When the (10-10) surface plane of Co2 Pt1 Si6 (space group P-3m1, #164) (d_slab = 13.2 Å) is calculated with PET-OMat-S (machine-learned potential), the surface energy is 1.50 J/m².

We ran DFT (PBEsol) on Au2 Ti1 (space group I4/mmm, #139) ((001) biaxial strain, ε_∥ = -0.8%) and found that its lattice constant a is 3.386 Å and its lattice constant c is 8.514 Å. Experiment gives unstrained Au2 Ti1 (I4/mmm) a = 3.419 Å.

When vanadium replacing titanium in As2 Li5 N1 Ti1 (space group P4/mmm, #123) (1 out of 4) is calculated with DFT (PBEsol), the lattice constant a is 5.494 Å, the lattice constant c is 3.947 Å, the mean distance from the doped site to its 2 nearest neighbours is 1.925 Å and the change in volume per atom is -1.044 %.

We ran r2SCAN meta-GGA on a neutral Sc vacancy in ScInAlN3 (space group P3m1) (24-atom cell, from the pure elements) (remark: doubtful: it includes the strain energy of another functional's geometry) and found that its defect formation energy is 9.21 eV.

We ran r2SCAN meta-GGA on Va_C^{0} (site 2 of 2) in Al1 C4 Si1 Ti6 (space group P-6m2, #187) (simulation box of 48 atoms) and found that its density of states within about 0.4 eV of the Fermi level is 0.345 states/eV per atom.

We ran DFT (PBEsol) on Y_Ca in insoluble anhydrite (anhydrous calcium sulfate) (1 out of 8) and found that its substitution energy is 2.50 eV.

We ran DFT-LDA on ZnGeO3 (space group C2/m) and found that its calculated band gap is 1.77 eV.

When the (110) surface of rock-salt SrSe (space group Fm-3m) (6.6 Å film) is calculated with HSE06@PBE, the calculated band gap is 2.01 eV. When bulk SrSe (NaCl structure, Fm-3m) is measured, the band gap is 3.81 eV (2 K, indirect, X-Gamma).

We ran PBE+D3(BJ) on a sheet of SnGeSe2S2 and found that its electron affinity is 5.57 eV.

We ran MS2 on a (001) film of HfVGe (about 7 Å thick (on the ordered crystal's own axes), with As for the outermost Ge) and found that its density of states within about 0.2 eV of the Fermi level is 0.587 states/eV per atom.

When the (010) surface plane of Al2 As2 In3 P3 (space group Cm, #8) (d_slab = 4.1 Å) is calculated with HSE06@PBE, the calculated smallest direct gap is 2.615 eV.

We ran MACE-MPA-0 (machine-learned potential) on Al2 Ga1 In1 O6 (space group Cm, #8) and found that its volume is 11.2 Å³ per atom.

When Nb_Ti in Ge1 O4 Ti1 (space group P-42_1m, #113) (1 out of 4) is calculated with r2SCAN meta-GGA (remark: doubtful), the substitution energy is 1.61 eV.

We ran DFT (PBE) on the (11-20) surface plane of Al1 N2 W1 (space group P3m1, #156) (d_slab = 4.5 Å) and found that its work function is 3.42 eV.

We ran LAK on As1 Co2 Ni2 P3 (space group Pmm2, #25) (remark: doubtful: it includes the strain energy of another functional's geometry) and found that its energy of formation is -0.17 eV per atom.

When the (001) surface plane of hafnium(IV) silicate (HfSiO4) (space group P2_1/c, #14) (d_slab = 10.0 Å) is calculated with rSCAN, the electron affinity is 2.38 eV.

When tantalum(IV) oxide (TaO2) (space group I4_1/amd, #141) is calculated with MACE-MPA-0 (machine-learned potential), the volume is 12.3 Å³ per atom. Measurements on TaO2 (I41/a) find a volume of 11.31 Å³/atom (diffraction).

When a sheet of Hf2ZrSe3Te3 (space group Cm) (1 layer) is calculated with PBE+D3(BJ), the work function is 4.90 eV.

When In1 La4 O12 Sc3 (space group P-1, #2) is calculated with MACE-MPA-0+D3(BJ) (machine-learned potential), the shear modulus (Hill average) is 75.54 GPa, the Young's modulus (Hill average) is 195.7 GPa, the highest zone-centre vibration of the computed cell is 630.2 cm⁻¹ and the energy of mixing from LaInO3 and LaScO3 in the Pnma structure is 0.863 meV/atom.

We ran DFT (PBE) on Nb substituting for Ta in Sr2TiTaO6 (space group I4/m) (1 in 4) (remark: doubtful: it includes the strain energy of another functional's geometry) and found that its substitution energy is 0.42 eV.

We ran HSE06@PBE on a (001) surface slab of indium orthotantalate (InTaO4) (thickness ≈ 8 Å, Te substituted for the outermost O) and found that its ionization potential is 4.99 eV.

We ran PET-OMat-S (machine-learned potential) on the (11-20) surface of CuPt-ordered InGaP2 (space group R3m) (8.0 Å film) and found that its surface energy is 0.59 J/m².

When Va_Li^{0} in Heusler LiAg2In (32-atom supercell, referenced to the pure elements) is calculated with PW91, the defect formation energy is 1.60 eV.

We ran PW91 on the (11-20) surface of Ti (space group P6/mmm) (9.0 Å film) and found that its work function is 3.73 eV. When Ti (P63/mmc) is measured, the work function is 4.33 eV (clean surface in vacuum).